Calculated properties

Crystal, Symmetry, Case, Theory, WF [eV], expt.
Ag16Ca6N(211) slab, Im-3m, terminated by half a layer of Ag over Ca2Ag2, r2SCAN, 3.25, -
GdPtP, P-6m2, "(0001) surface, ending in half a plane of Gd over PtP", r2SCAN, 2.71, -
AlSb3Zr5(0001) slab, P63/mcm, terminated by Zr3Sb3 over Zr2Al, r2SCAN, 3.74, -
C3NZr4(210) slab, Pm-3m, terminated by Zr2C2 over Zr2CN, r2SCAN, 3.22, -
AgGdGe(0001) slab, P-62m, terminated by Gd3Ge over Ag3Ge2, r2SCAN, 3.40, -
RuSi2(001) slab, Cmce, terminated by half a layer of Si over Ru, r2SCAN, 4.55, -
GeMoZr(001) slab, Pnma, terminated by Zr over Ge, r2SCAN, 4.15, -
Ni4Sc5Zr(100) slab, P4/mmm, terminated by 5 Sc over ZrNi4, r2SCAN, 3.36, -
Pb3SZr5(0001) slab, P63/mcm, terminated by Zr3Pb3 over Zr2S, r2SCAN, 3.80, -
AgSiTm(10-10) slab, P-62m, terminated by half a layer of Ag over AgSiTm, r2SCAN, 3.85, -
AsBi2Ti6(10-10) slab, P-62m, terminated by Ti over Bi, r2SCAN, 3.94, -
Y5Si3, P63/mcm, "(10-11) surface, ending in Si over Y", r2SCAN, 3.09, Y5Si3 (P63/mcm): work function 3.5 eV